[r²SCAN] ε-FeSi, (001) slab, 8.8 Å film (remark: doubtful: it includes the strain energy of another functional's geometry): γ_surf = 2.72 J/m2
[WC] gupeiite (Fe3Si), (110) slab, 3.9 Å film: calculated energy band gap = 0.00 eV; vs lab value: bulk Fe3Si (Fm-3m): band gap 0 eV (metallic, no gap)
[MACE-MPA-0 (machine-learned potential)] orthorhombic TiTaSi4 in Amm2, v(Ti)^{0} center, 30-atom cell, from the pure elements: formation energy E_f = 3.13 eV
[WC] CsCl-type RuSi in Pm-3m, (110) slab, 12.5 Å film: work function Φ = 5.00 eV
[optB88-vdW] rhombohedral GeBiSbSe4 in R3m, two-dimensional structure, 1 layer (remark: doubtful): ionization potential = 5.17 eV
[r2SCAN+rVV10] rock-salt TaC, (110) slab, 6.3 Å film: work function Φ = 4.24 eV; vs lab value: TaC (Fm-3m): work function 3.8 eV
[SevenNet-l3i5+D3(BJ) (machine-learned potential)] monoclinic GaNbS2Se2 in Pm (remark: without LO-TO splitting): highest optical phonon frequency at Γ = 313 cm⁻¹
[r2SCAN+D3(BJ)-ATM] monoclinic W2MoSiGe5 in C2: formation energy per atom = 0.03 eV/atom
[LDA] In3Al3P3Sb2As in P31m, (10-10) surface, 18.9 Å film: conduction band minimum below the vacuum level = 4.25 eV
[r²SCAN] hexagonal TaP in P-6m2, (11-20) slab, 6.6 Å film (remark: doubtful): average DOS within approximately ±0.2 eV of the Fermi level = 0.391 states/eV per atom
[r2SCAN+D3(BJ)-ATM] monoclinic GeSiN2O in P2_1, (001) slab, 14.4 Å film: conduction band minimum below the vacuum level = 3.44 eV
[SevenNet-l3i5 (machine-learned potential)] Ba3HfTi2O9 in Cmm2, F substituting for O (next to 2 Hf), 1 in 18: substitution energy = -0.12 eV
[PBE] Ga5P3As2 in R3m, (11-20) surface, 5.9 Å film: ⟨dNN⟩ = 2.387 Å, height difference between the highest and lowest nuclei in the film = 4.568 Å, min. internuclear distance = 2.344 Å
[r²SCAN] monoclinic Sc4YN5 in C2/m, (100) slab, 4.7 Å film: work function Φ = 3.71 eV
[LDA] monoclinic LuScSi2O7 in C2, F(i)^{0} center, 33-atom cell, from the pure elements (remark: doubtful: it includes the strain energy of another functional's geometry): formation energy E_f = -0.65 eV
[PET-MAD-S 1.6 (machine-learned potential)] cubic BAs in F-43m: mean atomic volume = 13.7 Å^3/atom; vs lab value: volume 13.63 Å³/atom (diffraction)
[r²SCAN] orthorhombic WMo3Te8 in Pmm2, I(Te) center (site 3 of 4), 1 in 16 (remark: doubtful: it includes the strain energy of another functional's geometry): substitution energy = 0.99 eV
[PBE] orthorhombic Ta2W2Mo in Fmm2, (010) slab, 9.1 Å film: work function Φ = 4.81 eV
[MACE-MPA-0 (machine-learned potential)] monoclinic ZrTiN2O in Cc: K0 = 170 GPa
[HSE06@PBE] monoclinic MgPbZr2S6 in Pm, Pb(i)^{0} center, 30-atom cell: calculated widest gap in the density of states around EF = 1.155 eV, calculated HOMO-LUMO gap = 1.104 eV
[LDA] romarchite (SnO), two-dimensional structure, 1 layer: calculated direct gap Eg,dir = 3.180 eV; vs lab value: bulk SnO (P4/nmm): smallest direct gap 2.5 eV
[PBE] tetragonal GeSi2N4 in I-42d, In(Si) center, 25% In: total spin moment ms of the cell = 1 μ_B, maximum local spin moment = 0.167 μ_B
[HSEsol] In5PAs4 in Cm, neutral In vacancy (site 1 of 5), 30-atom cell (remark: doubtful): total spin moment ms of the cell = 0.007 μ_B, maximum local spin moment = 0.007 μ_B
[PBE+D3(BJ)] orthorhombic Mo3ReS8 in Imm2, Sb(S) center (site 2 of 4), 12.5% Sb: a = 3.164 Å, unit-cell parameter b = 24.93 Å, unit-cell parameter c = 5.473 Å, doped-site bond distance d_avg, averaged over the 3 nearest neighbours = 2.745 Å, relative change in volume per atom = 4.703 %
[PBE] zinc-blende SiC, (110) slab, 10.8 Å film, hydrogen-capped: surface energy γ relative to the bulk crystal and gas-phase H2 = -0.081 J/m2
[r²SCAN] 1T-PtSe2, two-dimensional structure, 3 layers (remark: doubtful: it includes the strain energy of another functional's geometry): energy of cleavage = -0.07 J/m2
[PBEsol] trigonal YAlN2 in P3m1, (11-20) slab, 3.4 Å film: ⟨dNN⟩ = 1.913 Å, height difference between the highest and lowest nuclei in the film = 2.070 Å, min. internuclear distance = 1.790 Å
[GFN1-xTB (tight binding)] zinc-blende SiSn: Voigt–Reuss–Hill shear modulus = 23.90 GPa, modulus of elasticity (Hill average) = 63.75 GPa, C11 = 85.69 GPa, C12 = 52.89 GPa, C44 = 30.77 GPa, Poisson's ratio from the Hill-averaged bulk and shear moduli = 0.334
[PBEsol] orthorhombic PtPdSi2 in Pmn2_1, (100) slab, 5.3 Å film: average DOS within approximately ±0.4 eV of the Fermi level = 0.432 states/eV per atom
[MACE-MPA-0 (machine-learned potential)] TiVCo6N2 in Fm-3m: formation energy per atom = -0.11 eV/atom
[revTPSS] tetragonal WGe2 in I4/mmm, Sn(Ge) center, 1 in 18: average DOS within approximately ±0.4 eV of the Fermi level = 0.260 states/eV per atom
[PW91] cubic NbC in F-43m, (110) slab, 6.8 Å film: average DOS within approximately ±0.2 eV of the Fermi level = 0.325 states/eV per atom